Computed values

- α-germanium monosulfide: r2SCAN+rVV10 low-frequency dielectric constant 18; vs measured: static permittivity = 25.1 (along c)
- rock-salt rubidium fluoride in Fm-3m, #225: LDA low-frequency dielectric constant 6; vs measured: static permittivity = 6.48 (293 K)
- rock-salt MgS in Fm-3m: r2SCAN0 low-frequency dielectric constant 14; vs measured: static permittivity = 11 (rock salt)
- beryllonite (sodium beryllium phosphate) in P2_1/c, #14: r2SCAN+rVV10 low-frequency dielectric constant 6
- geikielite (MgTiO3) in R-3: r2SCAN+rVV10 low-frequency dielectric constant 18; vs measured: static permittivity = 17 (ceramic, at 1 MHz)
- sillenite-type Bi12GeO20: r2SCAN0 low-frequency dielectric constant 40; vs measured: static permittivity = 38 (point group 23, single crystal)
- praseodymium aluminate in R-3c, #167: HSE06 low-frequency dielectric constant 24; vs measured: static permittivity = 23 (perovskite, ceramic, at microwave frequency)
- LFP in Pnma, #62: HSE06+D3 (remark: D3 may have made this false) low-frequency dielectric constant 8
- tetragonal scheelite BiVO4 in I41/a: revPBE+D3 low-frequency dielectric constant 54; vs measured: BiVO4 (C2/c): static permittivity = 68 (polycrystal, microwave measurement at 5 GHz)
- Na2W2O7 in Cmce: LDA low-frequency dielectric constant 9; vs measured: static permittivity = 8.1 (ceramic, microwave frequency)
- Bi2Mo3O12 in P21/c: B3LYP low-frequency dielectric constant 21; vs measured: static permittivity = 19 (ceramic, at microwave frequency)
- orthorhombic antimony triselenide: r2SCAN low-frequency dielectric constant 61; vs measured: static permittivity = 110 (298 K, approximate, 10-16.5 GHz)
- rock-salt lithium hydride: HSE06+D3 low-frequency dielectric constant 12; vs measured: static permittivity = 13.2 (298 K, lithium-6 isotope)
- stibnite antimony sulfide in Pnma, #62: PBE+D3 low-frequency dielectric constant 75; vs measured: static permittivity = 15 (stibnite, in the basal plane, 298 K, at 1 kHz)
- beryl (Be3Al2Si6O18): BLYP low-frequency dielectric constant 6; vs measured: static permittivity = 6.75 (beryl)
- kyawthuite (bismuth antimonate) in C2/c, #15: r2SCANh low-frequency dielectric constant 19; vs measured: static permittivity = 20.1 (powder, dielectric measurement at 1 MHz)
- Sr2YTaO6 in P21/c: r2SCANh low-frequency dielectric constant 25; vs measured: Sr(Y0.5Ta0.5)O3 (alloy, perovskite): static permittivity = 28 (ceramic, microwave frequency)
- rock-salt barium selenide: PBE low-frequency dielectric constant 14; vs measured: static permittivity = 10.7
- nickel orthoborate kotoite: PBEsol low-frequency dielectric constant 11
- rock-salt EuS in Fm-3m: HSE06+D3 low-frequency dielectric constant 14; vs measured: static permittivity = 11.1
- magnesium thiogallate in C2/c, #15: HSEsol low-frequency dielectric constant 9
- β-Bi2Mo2O9: r2SCAN+D3 (remark: D3 may have made this false) low-frequency dielectric constant 31; vs measured: static permittivity = 38 (ceramic, at microwave frequency)
- Bi4O3(BO3)2 in P2_1/c, #14: LDA low-frequency dielectric constant 30
- alpha-cesium chloride in Pm-3m, #221: r2SCAN+rVV10 low-frequency dielectric constant 7; vs measured: static permittivity = 7.2 (table mostly at 300 K)